- Ga₄TeSe₂S (P3m1): HSE06@PBE theoretical lowest direct bandgap 1.212 eV
- ZnCdMg₆O₈ (C2/m): vdW-DF theoretical lowest direct bandgap 2.601 eV
- magnesium zirconate (Cm), -3.6% biaxial (001) strain at constant perpendicular cell length: HSE06@PBE theoretical lowest direct bandgap 4.822 eV
- AlScGaInO₆ (Cm), ε_biax = +1.2% in the (001) plane: PBE0 theoretical lowest direct bandgap 5.243 eV
- MgCdSSe (P3m1): WC theoretical lowest direct bandgap 1.390 eV
- h-magnesium oxide (P6₃/mmc): SCAN theoretical lowest direct bandgap 4.099 eV [measured: MgO (rock-salt, Fm-3m): band gap 7.8 eV (approximate)]
- tetragonal hafnium oxide, ε_biax = +1.5% in the (110) plane: HSE06@PBE theoretical lowest direct bandgap 6.489 eV [measured: unstrained HfO2 (phase not stated): smallest direct gap 5.9 eV]
- HfZrO4 (Pc), +1.5% biaxial strain in the (001) plane: HSE06@PBE theoretical lowest direct bandgap 5.671 eV
- AlGa₂As₃ (I4̄m2), ε_biax = +3% in the (001) plane: HSE06@PBE theoretical lowest direct bandgap 0.832 eV
- β-Si3N4 (P63/m), -0.8% biaxial strain in the (11-20) plane: HSE06@PBE theoretical lowest direct bandgap 6.148 eV [measured: unstrained Si3N4 (γ, spinel, Fd-3m): band gap 5.05 eV]
- Na₂K₂PBr (P4mm): DFT-LDA theoretical lowest direct bandgap 0.162 eV
- NbTaNa₂O₆ (P4/mmm), at 12 GPa: DFT (PBEsol) theoretical lowest direct bandgap 2.132 eV
- TiZrSr₂O₆ (P4/mmm): GW (G0W0@PBEsol) theoretical lowest direct bandgap 4.042 eV
- ZnKSb (P6₃mc): DFT (PBEsol) theoretical lowest direct bandgap 0.296 eV
- zinc sulfide (P3m1), ε_biax = -2.4% in the (0001) plane: DFT (PBE) theoretical lowest direct bandgap 2.056 eV [measured: unstrained ZnS (zincblende, F-43m): band gap 3.85 eV (19 K, measured value quoted from literature)]
- Al₄AsSb₃ (R3m): DFT (PBE) theoretical lowest direct bandgap 0.350 eV